Calculated properties

Formula & Symmetry & System & experiment & Theory & Result \\
\hline
Ba$_{2}$CaSb$_{2}$ & P$\bar{3}$m1 & - & - & r2SCAN+rVV10 & magnetic moment 0.00 μB/atom \\
RbPb2IO6 & R3 & - & - & HSE06 hybrid DFT & theoretical band gap 2.79 eV \\
AgBiP2S6 & C2 & - & AgBiP2S6 (P-1): band gap = 1.7 eV (powder, 295 K, diffuse reflectance) & HSE06 hybrid DFT & theoretical band gap 2.66 eV \\
CsSrBiO$_{3}$ & P$\bar{3}$m1 & temperature: 300 & - & Boltzmann equation in PET-MAD, on a structure that the potential relaxed and DFT didn't & average phonon thermal conductivity at 300 K from Boltzmann transport with an ML potential 2.42 W/(m K); largest eigenvalue of the κ$_{l}$ tensor at 300 K (MLIP + BTE) 2.65 W/(m K); smallest principal value of the MLIP-based BTE lattice thermal conductivity tensor at 300 K 2.31 W/(m K); ratio of largest to smallest principal lattice thermal conductivity at 300 K from the phonon Boltzmann equation with a machine-learnt potential 1.14; orientation-averaged phonon thermal conductivity at 300 K excluding phonon-isotope scattering (BTE with MLIP force constants) 2.44 W/(m K); average phonon linewidth as a percentage of frequency at 300 K from a BTE calculation with a machine learning potential (MLP) 3.8 % \\
Li$_{2}$HPO$_{4}$ & Pnma & - & - & r2SCAN meta-GGA & high-frequency dielectric constant 2.33; lowest optical phonon frequency at Γ 85 1/cm; maximum zone-center phonon frequency with LO-TO splitting 3463 1/cm \\
B$_{2}$S$_{3}$ & P2$_{1}$/c & - & - & r2SCAN+rVV10 & theoretical Kane energy at the minimum direct band gap 0.00 eV \\
NbN & P$\bar{6}$2m & - & NbN (cubic, Fm-3m): density = 8.47 g/cm³ (298 K) & GGA-PBEsol & density 7.89 g/cm³; density of states at the Fermi energy 0.15 per eV per atom \\
LaBiO$_{2}$Te & Cmcm & - & - & r2SCAN+rVV10 & ΔE$_{f}$ -2.18 eV atom⁻¹ \\
Hg$_{3}$Sb$_{2}$Se$_{6}$ & I$\bar{4}$3m & - & - & G0W0@r2SCAN (with r2SCAN's spin-orbit coupling added) & theoretical minimum direct band gap (G0W0+SOC) 2.59 eV; theoretical direct QP gap minus fundamental QP gap (G_0W_0, SOC included) 0.00 eV \\
LuNiCd$_{7}$ & Cmcm & - & - & r2SCAN meta-GGA & theoretical band gap 0.00 eV \\
Sn$_{3}$O$_{4}$ & C2/m & - & Sn3O4 (phase not stated): optical gap = 2.62 eV (hydrothermally grown microspheres) & optB86b-vdW & theoretical band gap 1.32 eV \\
TiCuGaSi & Pmmm & - & - & phonons alone in r2SCAN, at 300 K & electronic mean free path ℓ at T = 300 K calculated with r²SCAN 12.6 nm \\
Mg$_{4}$AgAu$_{2}$Bi & P4/mmm & - & - & r2SCAN meta-GGA & ρ(300 K) 12.8 μΩ·cm \\
TaO$_{2}$(ClO$_{2}$) & P2$_{1}$/m & - & - & r2SCAN+rVV10 & ΔE$_{f}$ -1.65 eV atom⁻¹ \\
BaBi$_{2}$Sb$_{2}$O$_{9}$ & I4/mmm & - & - & HSE06 hybrid DFT & theoretical smallest valence-to-conduction band separation at the same k-point 2.39 eV \\
BaP$_{8}$ & P$\bar{1}$ & - & - & phonons at Γ and the response to a field (r2SCAN) & AMSET input static dielectric constant ε$_{0}$ 12.4; effective PO phonon energy ħω_PO 16 meV \\
NbAs & I41md & - & volume = 17.39 Å³/atom (diffraction) & r2SCAN meta-GGA & V/N 17.6 Å3/atom \\
Zr3GaH & Pm-3m & - & - & GGA-PBE & density 6.77 g/cm³; formation energy with respect to competing phases 39 meV per atom; atomisation energy per atom 5.11 eV atom⁻¹; density of states at the Fermi energy 0.67 per eV per atom \\
ArBiCl$_{3}$ & R3m & - & - & r2SCAN+rVV10 & magnetic moment 0.00 μB/atom \\
rhombohedral CsGeBr$_{3}$ & R3m & - & - & DD-r2SCANH with spin-orbit coupling & theoretical band gap 1.93 eV \\
γ-LiFeO$_{2}$ & - & - & - & r2SCAN+U & magnetic moment 0.00 μB/atom \\
Li$_{9}$Br$_{7}$Cl$_{2}$ & Fm$\bar{3}$m & - & - & r2SCAN+rVV10 & ΔE$_{f}$ -1.81 eV atom⁻¹ \\
Ba$_{2}$ZrO$_{3}$F$_{2}$ & I$\bar{4}$m2 & - & - & HSE06 hybrid DFT & theoretical band gap 4.20 eV \\
Ra$_{3}$Pb$_{2}$Se$_{2}$ & R$\bar{3}$m & - & - & r2SCAN+rVV10 & density 7.53 g/cm³; formation energy with respect to competing phases 11 meV per atom; atomisation energy per atom 3.89 eV atom⁻¹; density of states at the Fermi energy 0.03 per eV per atom \\
Sr$_{2}$SnSe$_{4}$ & Fd$\bar{3}$m & - & - & HSE06 hybrid DFT & theoretical band gap 0.67 eV \\
ordered CaMg$_{0.75}$Hg$_{0.25}$ & Im$\bar{3}$m & - & - & r2SCAN meta-GGA & width of the photon-energy range with indefinite permittivity 0.00 eV; C* 6; lightness L* 82; colour coordinate a* -6; CIELAB b* -1; lowest plasma energy ħω_p over all polarisations 5.27 eV \\
BaPbTi$_{2}$O$_{6}$ & Amm2 & - & - & r2SCAN meta-GGA & V/N 12.8 Å3/atom \\
CaHF & Pnma & - & - & r2SCAN+rVV10 & density 2.68 g/cm³; atomisation energy per atom 4.27 eV atom⁻¹ \\
NiZrTe$_{5}$ & Cmcm & - & - & r2SCAN+rVV10 & density 6.87 g/cm³; formation energy with respect to competing phases 57 meV per atom; atomisation energy per atom 3.87 eV atom⁻¹; density of states at the Fermi energy 0.39 per eV per atom \\
tetragonal Ni3LaSrAs3O & P4/nmm & - & - & GGA-PBEsol & V/N 17.0 Å3/atom \\
RbHgBr & P4/nmm & - & - & HSE06 hybrid DFT & magnetic moment 0.00 μB/atom \\
Sr5Mg6Hg4P10 & C2/m & - & - & r2SCAN meta-GGA & m$_{e}$* 0.35 m₀ \\